Compound	Space group	Case	Method	Remark	Result	expt.
KAu₅	P6/mmm	-	DFT-LDA	-	density 14.10 g/cm³; mean distance to the nearest neighbour 2.828 Å; lattice constant a 5.599 Å; lattice constant c 4.442 Å; mean distance from the K site to its 18 nearest neighbours 3.460 Å	a = 5.663, c = 4.483 Å (diffraction)
chlorargyrite (silver monochloride)	-	+3% strain applied along the [001] axis	DFT-LDA	-	volume 19.4 Å³/atom	unstrained AgCl (Fm-3m): volume = 21.33 Å³/atom (diffraction)
LiNiZr₂F₁₁	C2/m	-	r2SCAN meta-GGA	-	net magnetic moment 0.13 μB/atom	-
cubic zinc monosulfide	-	+2% biaxial strain parallel to (111)	WC	-	calculated band gap 1.97 eV	unstrained ZnS (sphalerite, F-43m): band gap = 3.6 eV (at Γ)
Cu2CdSnO4	C2/m	-1.5% biaxial strain in the (001) plane	r2SCAN meta-GGA	-	lattice constant a 11.62 Å; lattice constant b 3.210 Å; lattice constant c 5.982 Å; density 6.352 g/cm³; mean distance to the nearest neighbour 1.907 Å; shortest distance from Sn to its first shell of neighbours 2.040 Å	-
monoclinic sodium nickel dioxide	-	-	revPBE+U	-	net magnetic moment 0.25 μB/atom	-
IrNiGe₂	Pmn2₁	+2% biaxial strain parallel to (001), zero out-of-plane strain	PET-OMat-S (machine-learned potential)	-	energy relative to the unstrained cell 13.34 meV/atom; mean in-plane stress, positive in tension 6.763 GPa	-
Hg₆SeTe₅	P3̄m1	-	GGA-PBE	-	density of states within about 0.4 eV of the Fermi level 0.429 states/eV per atom	-
In2NP	P3m1	-	GGA-PBE	-	volume 21.0 Å³/atom	-
Ga₂BP₃	Imm2	under 5 GPa pressure	GGA-PBEsol	-	volume 16.1 Å³/atom	-
Al₃P₂Sb	P3m1	in the Ga₃P₂Sb lattice	GGA-PBE	without LO-TO splitting	highest zone-center phonon frequency 423 cm-1	-
rubidium trifluorocadmate (RbCdF₃)	Pm3̄m	-	GW (G₀W₀@PBE)	-	calculated smallest direct gap 7.389 eV	-
ZnNiB	Pmn2₁	-	SevenNet-l3i5 (machine-learned potential)	-	lowest optical phonon at the zone centre (negative if imaginary) 95.24 cm⁻¹	-
Pt5Pd3Si8	Pm	+2% uniaxial strain along [001], other dimensions held	GGA-PBEsol	-	density of states within about 0.4 eV of the Fermi level 0.270 states/eV per atom; energy relative to the unstrained cell 4.936 meV/atom; uniaxial stress, positive in tension 5.180 GPa	-
tetragonal dimolybdenum nitride	-	-	GGA-PBEsol	-	lattice constant a 4.216 Å; lattice constant c 7.959 Å; density 9.669 g/cm³; mean distance to the nearest neighbour 2.075 Å; shortest distance from N to its first shell of neighbours 2.075 Å; longest distance from N to its first shell of neighbours 2.110 Å	a = 4.204 Å (β, tetragonal), density = 9.3 g/cm³ (β, tetragonal)
copper(II) sulphide (CuS)	P4₂/mmc	-	PBE+D4	-	volume 17.8 Å³/atom	CuS (P63/mmc): volume = 16.97 Å³/atom (diffraction)
Ti2CrN3	P-3m1	+3% uniaxial strain along [0001]	SevenNet-0 (machine-learned potential)	-	energy relative to the unstrained cell 5.099 meV/atom; uniaxial stress, positive in tension 5.422 GPa	-
Tl₃CeF₆	Fm3̄m	under 2 GPa pressure	GGA-PBEsol	doubtful	density of states within about 0.2 eV of the Fermi level 0.470 states/eV per atom; spin polarisation near the Fermi level 61.40 %	-
Sc₂YN₃	P3̄m1	-	MACE-MPA-0 (machine-learned potential)	-	shear modulus (Hill average) 145.8 GPa; Young's modulus (Hill average) 347.2 GPa; elastic constant C11 381.0 GPa; elastic constant C12 91.44 GPa; elastic constant C13 87.29 GPa; elastic constant C33 390.9 GPa	-
WMoO₆	Fm3̄m	-	r2SCAN meta-GGA	-	volume 13.7 Å³/atom	-
K₂TlScBr₆	Fm3̄m	under 2 GPa pressure	WC	-	calculated band gap 2.37 eV	-
Y₂CoAg	P4/mmm	-	GGA-PBEsol	-	calculated band gap 0.00 eV	-
zinc metasilicate (ZnSiO₃)	Imm2	+2.4% biaxial strain parallel to (100)	GGA-PBEsol	-	hole mass (harmonic mean over directions) 0.933 m_e; energy relative to the unstrained cell 13.27 meV/atom; mean in-plane stress, positive in tension 10.00 GPa	-
argutite (germanium(IV) oxide)	-	under 16 GPa pressure	GGA-PBE	-	calculated smallest direct gap 2.031 eV	GeO2 (rutile, P42/mnm) at ambient pressure: band gap = 4.68 eV